* Cd2ZrSiN4 (space group Pc): HSE06 calculated E_g^dir 3.01 eV
* M′-type NdTaO4: HSE06 (remark: 4f levels left out) calculated E_g^dir 5.96 eV
* zinc-blende GaAs: HSE06 calculated E_g^dir 1.36 eV [lab value: band gap = 1.43 eV (sphalerite, at Γ)]
* ordered Mg0.8Cd0.2Te (space group I-4): HSE06 calculated E_g^dir 2.95 eV, calculated SOC-corrected band gap 2.66 eV
* Tb4O4(O2)Cl2 (space group R-3m): HSE06 (remark: 4f levels left out) calculated E_g^dir 5.09 eV, calculated SOC-corrected band gap 4.82 eV
* Ca7Sc2O10 (space group C2/m): HSE06 calculated E_g^dir 5.45 eV
* Tl2TiO5 (space group C2/c): HSE06 calculated E_g^dir 2.38 eV, calculated SOC-corrected band gap 2.32 eV
* AgPtO(AsO4) (space group C2/c): r²SCANh calculated E_g^dir 1.01 eV, calculated density 7.73 g/cc, ΔE vs. competing phases 71 meV per atom
* RbSbS3 (space group Pca21): HSE06 calculated E_g^dir 2.72 eV, calculated SOC-corrected band gap 2.61 eV
* monazite-type YPO4: HSE06 calculated E_g^dir 7.63 eV, calculated SOC-corrected band gap 7.62 eV [lab value: YPO4 (I41/amd): optical gap = 8.55 eV (powder, 7 K, exciton peak in VUV luminescence excitation spectrum)]
* La4C9 (space group R3c): HSE06 calculated E_g^dir 1.03 eV
* GaAl3O6 (space group Pc): HSE06 calculated E_g^dir 6.26 eV, calculated SOC-corrected band gap 6.26 eV [lab value: GaAl3O6 (alloy, R-3c): band gap = 7.88 eV (film, XPS energy-loss onset)]
* Ga2S3 (space group P321): vdW-DF3-opt2 calculated E_g^dir 1.59 eV [lab value: Ga2S3 (Cc): band gap = 2.8 eV]
* CaLaAlGeN4 (space group P2_1): HSE06 calculated E_g^dir 4.13 eV, calculated SOC-corrected band gap 3.88 eV, calculated density 5.14 g/cc, ΔE vs. competing phases 88 meV per atom
* Bi3Ga2IrO9 (space group P-3): HSE06+D3 calculated E_g^dir 1.87 eV, calculated SOC-corrected band gap 1.68 eV, calculated density 8.61 g/cc, ΔE vs. competing phases 120 meV per atom
* LaBiO4 (space group P2/c): HSE06 calculated E_g^dir 2.36 eV
* wurtzite MgSe: HSE06 calculated E_g^dir 3.68 eV, calculated SOC-corrected band gap 3.56 eV [lab value: MgSe (zincblende, F-43m): band gap = 4.0 eV]
* Fr2O (space group P-3m1): HSE06 calculated E_g^dir 2.27 eV, calculated SOC-corrected band gap 1.59 eV
* Li2Nb3O6H (space group P-6m2): HSE06 calculated E_g^dir 2.32 eV
* cubic GaP: HSE06 calculated E_g^dir 2.79 eV, calculated SOC-corrected band gap 2.23 eV [lab value: smallest direct gap = 2.88 eV, band gap = 2.25 eV (zincblende, indirect)]
* ordered VSe0.75S0.25 (space group P-6m2): HSE06 calculated E_g^dir 2.77 eV, calculated SOC-corrected band gap 2.43 eV
* Ti2GeO6 (space group I4_1/amd): HSE06 calculated E_g^dir 4.10 eV, calculated density 4.42 g/cc, ΔE vs. competing phases 38 meV per atom
* Sr5Sn2O9 (space group P4_2/mnm): HSE06 calculated E_g^dir 4.41 eV
* K2Zn5Te6 (space group P-4m2): HSE06 calculated E_g^dir 1.90 eV
* CaAl2O4 (space group P21/m): HSE06 calculated E_g^dir 6.91 eV
* CdSnS2 (space group Pnma): r²SCAN calculated E_g^dir 2.18 eV
* Si2OCl6 (space group P21/c): HSE06 calculated E_g^dir 7.19 eV
* ordered In0.5Ga0.5Te (space group Pbca): HSE06 calculated E_g^dir 1.12 eV, calculated SOC-corrected band gap 0.94 eV
* RbKSeO3 (space group P-3m1): HSE06 calculated E_g^dir 5.94 eV
* LaYO3 (space group Ibca): HSE06 calculated E_g^dir 5.24 eV, calculated SOC-corrected band gap 5.22 eV, calculated density 5.55 g/cc, ΔE vs. competing phases 32 meV per atom
* Bi3O2S2I (space group P4nc): HSE06 calculated E_g^dir 1.77 eV
* KPtAsS2 (space group P2_1): HSE06 calculated E_g^dir 2.69 eV